Computed values

At the r²SCAN level, Br4 Hg1 Tl2 in C2/m, monoclinic shows a cell volume per atom of 35 Å³/atom.

At the PBEsol level, Cd1 Cu2 Ge1 S1 Te3 in Cm, monoclinic shows a cell volume per atom of 26 Å³/atom.

According to SG4, Au1 Bi3 Ni1 in P2₁/m, monoclinic has a cell volume per atom of 24 Å³/atom.

According to PBEsol, C4 Hf1 Si2 Ta1 in P3m1, trigonal has a cell volume per atom of 13 Å³/atom.

According to EAM (force field), Co3 Cu5 Ni6 in Cm, monoclinic has a cell volume per atom of 11 Å³/atom.

According to r²SCAN, Pt1 Te5 in P2/m, monoclinic has a cell volume per atom of 30 Å³/atom.

According to MACE-MPA-0 (machine-learned potential), As3 La4 N1 in Pm-3m, cubic has a cell volume per atom of 27 Å³/atom.

According to PET-MAD-S 1.6 (machine-learned potential), Br1 F2 Hg1 Rb1 in P2₁/m, monoclinic has a cell volume per atom of 26 Å³/atom.

According to r²SCAN, As2 Ba1 Ca1 Zn1 in Cmc2₁, orthorhombic has a cell volume per atom of 27 Å³/atom.

According to r2SCAN+SOC, Al3 Rh2 Ti1 in P4/mmm, tetragonal has a cell volume per atom of 14 Å³/atom.

According to PET-OMAD-S (machine-learned potential), Al9 Ti2 W1 in Fmmm, orthorhombic has a cell volume per atom of 15 Å³/atom.

According to r2SCAN+rVV10, W3S2Te2Se2 in Imm2 has a cell volume per atom of 22 Å³/atom.

At the PBEsol level, Ni1 Pd1 Rh4 Zn6 in I4/mmm, tetragonal shows a cell volume per atom of 13 Å³/atom.

At the PBEsol level, Y2Zn2Al in P4/mbm shows a cell volume per atom of 21 Å³/atom.

At the HSE06 level, Ca2 Ir1 Pt1 Sn4 in Amm2, orthorhombic shows a cell volume per atom of 22 Å³/atom.

According to PET-OMat-S (machine-learned potential), Ba1 Ga2 Pd5 in Immm, orthorhombic has a cell volume per atom of 19 Å³/atom.

According to PET-OMat-S (machine-learned potential), Co1 Ru4 in R-3m, rhombohedral has a cell volume per atom of 13 Å³/atom.

According to HSE06, Cd1 Na2 O4 Ti1 in I-4, tetragonal has a cell volume per atom of 15 Å³/atom.

According to LDA, black P in Cmce has a cell volume per atom of 18 Å³/atom. Measurements on it find a volume of 19.03 Å³/atom (293 K, diffraction).

According to r²SCAN, Au1 Ba2 Mg1 in P4/mmm, tetragonal has a cell volume per atom of 36 Å³/atom.

At the PET-OMat-S (machine-learned potential) level, Mn3 Re1 Si4 Sr4 in I-42m, tetragonal shows a cell volume per atom of 24 Å³/atom.

According to r2SCAN-L, Ag1 Ba2 O4 in I4/mmm, tetragonal has a cell volume per atom of 16 Å³/atom.

According to PBEsol, C2 Se1 Sn1 Ti4 in P-6m2, hexagonal has a cell volume per atom of 14 Å³/atom.

According to MEAM (force field), Ag7 Cu2 in P-1, triclinic has a cell volume per atom of 16 Å³/atom.